We ran DFT (r2SCAN) on LaYO$_3$ [P3m1, trigonal] (at a pressure of 10 GPa) and found that its calculated VBM–CBM gap is 4.6 eV.
We ran PBE0 on YF$_3$ [Pm$\bar{3}$m, cubic] and found that its calculated VBM–CBM gap is 10.1 eV.
When hcp Co [P63/mmc] (-0.8% biaxial strain in the (0001) plane) is calculated with DFT-PBE, the calculated VBM–CBM gap is 0.0 eV. When unstrained Co (P63/mmc) is measured, the band gap is 0 eV (a metal, no gap).
When Mo$_4$SSe$_7$ [P3m1, trigonal] is calculated with HSE06@PBE, the calculated VBM–CBM gap is 1.0 eV.
We ran PBE0@PBE on Pb2O3 [Cmcm] (+2% uniaxial strain along [100]) and found that its calculated VBM–CBM gap is 2.2 eV.
When wurtzite BN (at a pressure of 2 GPa) is calculated with GFN1-xTB (tight binding), the calculated VBM–CBM gap is 9.7 eV. Experimentally, BN (hexagonal, P63/mmc) at ambient pressure has a band gap of 6.4 eV (approximate).
We ran HSE03 on GeBiSb$_3$S$_7$ [P3m1, trigonal] and found that its calculated VBM–CBM gap is 0.8 eV.
When CaFe2PAs [P3m1] (at 4 GPa) is calculated with DFT (r2SCAN), the calculated VBM–CBM gap is 0.0 eV.
We ran GW (G₀W₀@PBE) on orthorhombic SnSe [Pnma, orthorhombic] (remark: doubtful: the k-points may have missed a band edge, or a crossing of bands) and found that its calculated VBM–CBM gap is 0.9 eV. Experimentally, it has a band gap of 0.88 eV (polycrystal, 95% dense, UV-Vis-NIR reflectance).
We ran DFT-PBEsol on Ge$_3$C [P2$_1$/m, monoclinic] and found that its calculated VBM–CBM gap is 0.0 eV.
We ran r²SCANh on cubic PbZrO$_3$ [Pm$\bar{3}$m, cubic] and found that its calculated VBM–CBM gap is 3.5 eV.
When HfRuN [Pm, monoclinic] is calculated with DFT (LDA), the calculated VBM–CBM gap is 0.0 eV.
We ran DFT (r2SCAN) on Ru2NbVN4 [Cm] (+1.2% biaxial strain in the (001) plane) and found that its calculated VBM–CBM gap is 0.0 eV.
When HgAs$_2$O$_6$ [P$\bar{3}$1m, trigonal] (+1.5% biaxial strain parallel to (0001)) is calculated with HSE06@PBE, the calculated VBM–CBM gap is 2.1 eV.
We ran DFT-PBE on rock-salt LiBr [Fm-3m] and found that its calculated VBM–CBM gap is 4.9 eV. Experimentally, it has a band gap of 7.95 eV (NaCl structure).
We ran DFT (LDA) on Hf$_2$TiNbN$_4$ [Cmmm, orthorhombic] (+0.5% biaxial strain parallel to (001)) and found that its calculated VBM–CBM gap is 0.0 eV.
When a freestanding sheet of GeBiSbTe4 (-1% uniaxial strain in its plane, at right angles to a shortest lattice vector) is calculated with DFT-PBEsol, the calculated VBM–CBM gap is 0.3 eV.
When PbHfO$_3$ [P4mm, tetragonal] (-1.6% uniaxial strain parallel to [001]) is calculated with DFT-PBEsol, the calculated VBM–CBM gap is 2.2 eV. In experiments on unstrained PbHfO3 (perovskite, Pbam), the band gap is 3.4 eV (optical measurement).
We ran HSE06@PBE on HgAsNI2 [Amm2] (at 1.5 GPa) and found that its calculated VBM–CBM gap is 1.8 eV.
We ran HSE06@PBE on Bi$_2$Te$_3$ [R$\bar{3}$m, rhombohedral] (-1.2% biaxial strain parallel to (0001)) and found that its calculated VBM–CBM gap is 0.6 eV. In the lab, unstrained Bi2Te3 (tetradymite-type, R-3m) shows a band gap of 0.13 eV (300 K).
When WSSe [P-3m1] (-1.5% uniaxial strain along [11-20]) is calculated with GFN1-xTB (tight binding), the calculated VBM–CBM gap is 1.4 eV. Measurements on WSSe (P3m1) find an optical gap of 1.89 eV (film, 1 layer, 4 K, reflectance contrast and photoluminescence).
When InGaS$_3$ [C2/m, monoclinic] (-2% biaxial strain parallel to (100)) is calculated with PBE0@PBE, the calculated VBM–CBM gap is 2.5 eV. When unstrained InGaS3 (P61) is measured, the band gap is 2.73 eV (imaging spectroscopic ellipsometry).
We ran r²SCAN+rVV10 on PdAuSb [P4/nmm, tetragonal] and found that its calculated VBM–CBM gap is 0.0 eV.
When Pb$_2$SSe [R$\bar{3}$m, rhombohedral] is calculated with DFT-PBEsol, the calculated VBM–CBM gap is 0.2 eV. Measurements on PbS0.5Se0.5 (alloy, Fm-3m) find a band gap of 0.33 eV (300 K).
When Zr$_2$S$_3$Te [Pmn2$_1$, orthorhombic] is calculated with DFT-PBE, the calculated VBM–CBM gap is 0.0 eV.
When ZrS$_2$ [P6$_3$mc, hexagonal] is calculated with DFT (LDA), the calculated VBM–CBM gap is 0.6 eV. In the lab, ZrS2 (P-3m1) shows a band gap of 1.82 eV.
We ran DFT-PBE on TaNb$_2$TiCo$_8$ [P3m1, trigonal] (+1.5% uniaxial strain parallel to [0001]) and found that its calculated VBM–CBM gap is 0.0 eV.
When Pb$_2$ZrTiO$_6$ [Pmm2, orthorhombic] (-1.5% uniaxial strain parallel to [010]) is calculated with DFT-PBE, the calculated VBM–CBM gap is 2.3 eV.
We ran GW (G₀W₀@LDA) on MgGeO$_3$ [P4mm, tetragonal] and found that its calculated VBM–CBM gap is 3.6 eV. In experiments on MgGeO3 (Pbca), the optical gap is 5.68 eV (polycrystal, 295 K, diffuse reflectance).
When ZrPtS$_4$ [P2/m, monoclinic] ([010], [001] shear strain component = +6.75%) is calculated with LAK, the calculated VBM–CBM gap is 0.8 eV.
When W$_2$SSe$_3$ [P$\bar{6}$m2, hexagonal] is calculated with PBE+D3(BJ), the calculated VBM–CBM gap is 0.5 eV.
When Mg$_2$STe [P4/mmm, tetragonal] is calculated with HSE06@PBE, the calculated VBM–CBM gap is 1.7 eV.